First-principles data

crystal	space group	system	theory	remark	result	expt.
orthorhombic osmium diboride	Pmmn	+2% biaxial strain in the (001) plane	r²SCAN	-	electron-phonon coupling constant λ 0.582; electrons' mean free path at 300 K 5.351 nm	unstrained OsB2 (Pmmn): electron–phonon coupling constant 0.5 (by McMillan's formula, inverted McMillan formula)
MgCu2SiSe4	I-42m	-	r²SCAN	-	mean electron effective mass 0.16 m_e	-
CuCd2As2O8	P-1	-	rev-vdW-DF2+U	-	net magnetic moment 0.08 μB/atom	-
Cu3YAl2O6	C2/m	-	MACE-MPA-0 (machine-learned potential)	-	volume 11.9 Å³/atom	-
Nb2V2CN3	P3m1	-	LDA	doubtful: it includes the strain energy of another functional's geometry	formation energy -1.11 eV/atom	-
BeCd2ZnS4	R3m	-	PET-OMAD-S (machine-learned potential)	-	elastic constant C44 21.02 GPa; Poisson's ratio (Hill average) 0.341; longitudinal speed of sound in a polycrystal 4.810 km/s; transverse speed of sound in a polycrystal 2.364 km/s; elastic Debye temperature 288.5 K	-
In4NAs3	Amm2	-	r2SCAN+SOC	-	density of states within about 0.2 eV of the Fermi level 0.117 states/eV per atom	-
VSn	I4/mmm	-	HSE03	-	volume 18.8 Å³/atom	-
In4N3As	P3m1	-3.6% uniaxial strain along [0001]	GGA-PBEsol	doubtful: the k-mesh, or the interpolation on it, may be too coarse; without LO-TO splitting	highest zone-center phonon frequency 536 cm-1	-
LaMoN3	Pmc21	+0.8% uniaxial strain along [010]	r²SCAN	-	volume 13.5 Å³/atom	-
In2Ga4AlP7	Imm2	+1% uniaxial strain along [100]	HSE	-	calculated smallest direct gap 1.972 eV	-
Rb2TeO2F4	I4/m	-2.4% uniaxial strain along [001], other dimensions held	MS-PBEl	-	energy relative to the unstrained cell 1.412 meV/atom; uniaxial stress, positive in tension -0.486 GPa	-